Within r²SCAN, Sc6Ru3Pd2 (Immm, No. 71) is found to have a volume of 18.0 Å³ per atom.
Within mBEEF, Cs2SrSnGeTe4 (Cm) (on the lattice of Cs2SrSnGeSe4) is found to have a hole mass (harmonic mean over directions) of 0.447 m_e.
Within r²SCAN, ScCu2Zn (P4/mmm) (P4/mmm order with 33% unlike pairs) is found to have a density of states within about 0.4 eV of the Fermi level of 0.518 states/eV per atom and an energy relative to the Fm-3m order of 87.61 meV/atom.
UCu2P2O10 (C2/m, No. 12) (+3% biaxial strain in the (010) plane) was studied in SevenNet-0 (machine-learned potential), where its energy relative to the unstrained cell equals 7.688 meV/atom and its mean in-plane stress, positive in tension equals 2.931 GPa.
Gd2CN2O2 (P-3m1) was studied in r²SCAN, where its net magnetic moment equals 2.00 μB per atom.
In the lab, CuCoP2O7 (P1) at ambient pressure shows a volume of 10.79 Å³/atom (293 K, diffraction). Within r²SCAN, CuCoP2O7 (C2, No. 5) (at 8 GPa) is found to have a volume of 10.2 Å³ per atom.
CaNbVO6 (P1, No. 1) was studied in Hartree-Fock, where its median energy of the optical transitions equals 17.73 eV.
Within GGA-PBEsol, Sn3Pb3S2Te4 (Pm, No. 6) (+0.5% uniaxial strain along [100]) is found to have a volume of 29.8 Å³ per atom.
Ir3Rh3Al2 (Pmmm, No. 47) was studied in GGA-PBEsol, where its theoretical band gap equals 0.00 eV.
HfNi2Ru4Zn (Amm2, No. 38) (-1.5% biaxial strain in the (001) plane) was studied in HSEsol, where its theoretical band gap equals 0.00 eV.
Within r²SCAN+rVV10, CHN5O3 (Cc, No. 9) is found to have a theoretical band gap of 3.42 eV.
Within r²SCAN+rVV10, VMo2TaSe8 (P3m1, No. 156) (-0.75% uniaxial strain along [11-20]) is found to have a density of states within about 0.4 eV of the Fermi level of 0.198 states/eV per atom, a spin polarisation near the Fermi level of -9.98 %, a largest spin moment on one atom of 1.134 μB, an energy relative to the unstrained cell of 0.583 meV/atom and a uniaxial stress, positive in tension of -1.184 GPa.
Within MS-B86bl, NdIrSb (I41md, No. 109) is found to have a density of states within about 0.2 eV of the Fermi level of 0.662 states/eV per atom, a spin polarisation near the Fermi level of 31.66 % and a largest spin moment on one atom of 2.806 μB.
Hf2ZrO (Cc, No. 9) (-0.5% biaxial strain in the (001) plane) was studied in v2-sregTM, where its density of states within about 0.2 eV of the Fermi level equals 0.333 states/eV per atom.
As measured, HfO2 (phase not stated) has a smallest direct gap of 5.9 eV. Within HISS, tetragonal HfO2 is found to have a theoretical smallest direct gap of 7.241 eV.
Within r²SCAN+SOC, LiFeSe2 (R-3m) is found to have a density of states within about 0.2 eV of the Fermi level of 0.606 states/eV per atom, a largest spin moment on one atom of 3.724 μB and a largest orbital moment on one atom, in size of 0.053 μB.
Within r²SCAN, BSb (P42/mnm) (+1.2% shear strain between [110] and [001]) is found to have a mean electron effective mass of 0.36 electron masses.
KAgO2 (Pmmm, No. 47) was studied in evGW@r²SCAN, where its theoretical band gap equals 3.44 eV.
ZrNbSe4 (P2/m, No. 10) (-3% uniaxial strain along [001]) was studied in PBEsol+DMFT, where its largest lasting moment of a d shell in the paramagnet equals 0.202 μB, its largest instantaneous moment of a d shell equals 1.706 μB and its mass enhancement of the quasiparticles equals 1.104.
Within r²SCAN, TiCo3 (I4/mmm, No. 139) (remark: doubtful) is found to have a density of 7.890 g/cm³, a mean distance to the nearest neighbour of 2.508 Å, a lattice constant a of 3.546 Å, a lattice constant c of 7.519 Å and a mean distance from the Co site to its 12 nearest neighbours of 2.559 Å.
Within TASK, InGaS2Se (Cmc21) is found to have a median energy of the optical transitions of 6.929 eV.
Within r²SCAN, W2Ru5 (R-3m, No. 166) (+2.4% biaxial strain in the (0001) plane) is found to have a strain normal to the (0001) plane of -1.498 %.
Within SevenNet-l3i5 (machine-learned potential), Ti5NbFe6 (Immm, No. 71) is found to have a shear modulus (Hill average) of 49.40 GPa, a Young's modulus (Hill average) of 136.3 GPa, a Poisson's ratio (Hill average) of 0.380, a longitudinal speed of sound in a polycrystal of 6.024 km/s, a transverse speed of sound in a polycrystal of 2.652 km/s and an elastic Debye temperature of 377.7 K.
HgTl2PbBr4 (C2/m, No. 12) was studied in r²SCAN, where its mean electron effective mass equals 0.35 electron masses.
MgMoN2 (R-3m) (on the lattice of MgTiN2) was studied in SevenNet-0 (machine-learned potential), where its shear modulus (Hill average) equals 78.76 GPa, its Young's modulus (Hill average) equals 216.7 GPa, its elastic constant C11 equals 359.6 GPa, its elastic constant C12 equals 212.8 GPa, its elastic constant C13 equals 266.6 GPa and its elastic constant C33 equals 443.8 GPa.
alpha-O (C2/m) (at 1.5 GPa) was studied in r²SCAN+D3(BJ), where its mean electron effective mass equals 1.83 electron masses.
Within rVV10, C6H2B2Cl2Se4 (P-1, No. 2) is found to have a formation energy of -0.11 eV per atom.
Sr3PtIn3Sn2 (P-62m, No. 189) (+1% uniaxial strain along [0001]) was studied in GGA-PBEsol, where its volume equals 27.0 Å³ per atom.
PbCd4Se5 (Imm2) (-4.5% uniaxial strain along [001]) was studied in HSE, where its longest distance from Se to its first shell of neighbours equals 2.986 Å and its mean transverse strain equals 1.889 %.
Within DD-PBE0, Mg3Al2SiO8 (Cm, No. 8) (+1% biaxial strain in the (010) plane) is found to have a theoretical smallest direct gap of 6.718 eV.
Mg3Cu2Zn2P4 (P-3m1) was studied in WC, where its density of states within about 0.4 eV of the Fermi level equals 0.068 states/eV per atom.
MgZn5Se6 (P3m1) was studied in GGA-PBEsol, where its volume equals 23.0 Å³ per atom.